Compound	Space group	System	experimental value	Functional	Remark	Result
rock-salt InN	-	(110) biaxial strain, ε = -1.6%	InN (F-43m): highest zone-centre phonon 457 cm⁻¹ (film, Raman scattering)	HSE06 hybrid DFT	without LO-TO splitting	highest phonon wavenumber at q = 0 (without LO–TO splitting) 339 cm-1
ScAl2N3	I-4m2	+1% uniaxial strain along [001]	-	r2SCAN meta-GGA	-	mean ε_trans -0.372 %
CsTl2TaO4	Cm, monoclinic	-	-	DFT-LDA	-	hole effective mass m_h* harmonically averaged over directions 1.725 m0
Sr2PtH4	I4/mmm, tetragonal	-	-	HSE06 hybrid DFT	-	computed E_gap 1.35 eV
Zn2STe	P3m1, trigonal	-	-	CHGNet 0.3.0 (machine-learned potential)	without LO-TO splitting	highest phonon wavenumber at q = 0 (without LO–TO splitting) 263 cm-1
Y2AlN3	Immm, orthorhombic	under biaxial strain of +2.4% in the (010) plane, other dimensions fixed	-	DFT (PBEsol)	-	strain energy E_s 18.98 meV per atom; average in-plane stress (tensile positive) 9.440 GPa
LiAuH2	R-3m, rhombohedral	-	-	HSE06 hybrid DFT	-	formation energy -0.25 eV per atom
La2Co4AsP3	Amm2, orthorhombic	-	-	MACE-MPA-0 (machine-learned potential)	-	formation energy -0.95 eV per atom
Sr2IrNi	R3m, rhombohedral	-	-	vdW-DF2	-	formation energy -0.44 eV per atom
CrGa2S4	P-3m1, trigonal	(0001) biaxial strain, ε = -0.75%	-	rVV10	-	volume per atom 20.6 Å³/atom
KBeP	P-6m2, hexagonal	-	-	HSE06 hybrid DFT	-	conduction-band effective mass 0.49 m0
Li4MgZn3As4	P-43m, cubic	-	-	HSE06 hybrid DFT	-	computed E_gap 1.77 eV
Au2Al2S3Se	C2, monoclinic	-	-	SCAN	-	computed E_gap 2.15 eV
Li7TaO6	R3, rhombohedral	+1.2% uniaxial deformation along [0001]	-	DFT (PBEsol)	-	computed E_gap 4.48 eV
NiCuGaAl	F-43m, cubic	-	-	DFT (PBEsol)	-	formation energy -0.34 eV per atom
ScAgSSe	R3m, rhombohedral	-	-	r2SCAN-L	-	hole effective mass m_h* harmonically averaged over directions 0.440 m0
SrSn3S4	R-3m, rhombohedral	-	-	mTASK	-	computed E_gap 1.02 eV
Li2CaSe2	P-3m1, trigonal	-	-	DFT (PBEsol)	-	C13 24.31 GPa; C33 80.69 GPa; C44 32.02 GPa; VRH Poisson's ratio 0.217; aggregate compressional wave velocity V_P 4.909 km/s; S-wave velocity of the polycrystalline material 2.951 km/s
NaO	P-6m2, hexagonal	-	NaO (P-62m): volume 12.40 Å³/atom (diffraction)	CAM-B3LYP	-	volume per atom 12.4 Å³/atom
Ag2CdSnSe2Te2	Fmm2, orthorhombic	-	-	r2SCAN meta-GGA	-	a-axis lattice constant 8.711 Å; b 8.962 Å; c-axis length 12.67 Å; density 5.776 g/cm^3; average nearest-neighbor distance 2.666 Å
V2SiO5	I41/amd	-4.5% uniaxial strain along [001]	-	r2SCAN meta-GGA	-	max. atomic spin moment m_s 1.673 μ_B; strain energy E_s 13.60 meV per atom; uniaxial stress (tension positive) -8.546 GPa
Ti6GeSi	P-6m2, hexagonal	-	-	HSE06 hybrid DFT	-	volume per atom 15.5 Å³/atom
AgAuAl2O4	P-6m2	+1% uniaxial strain along [0001]	-	DFT (PBEsol)	-	computed direct band gap 1.846 eV
V2CoC	R3m	-	-	DFT (PBEsol)	-	volume per atom 10.5 Å³/atom